Calculated properties

With MACE-MPA-0 (machine-learned potential), we obtain for β-Bi₂Pd (remark: without LO-TO splitting) a highest Γ-point phonon frequency of 93 cm⁻¹.
Calculations on monoclinic yttrium(III) bromide (No. 12) with LDA yield a ΔH_f of -2.23 eV per atom. In the lab, YBr3 (R-3) shows a formation enthalpy of -845.6 kJ/mol, or -2.191 eV/atom (298 K, solution calorimetry in 4 N HX).
Calculations on cubic ScRhCuZn (No. 216) with HSE06 yield a volume per atom of 15.0 Å3/atom.
Calculations on hexagonal TiNiGa (No. 189) (+1% (101̄0) biaxial strain) with PBEsol yield a lowest optical phonon frequency at Γ (imaginary shown as negative) of 128.3 cm⁻¹.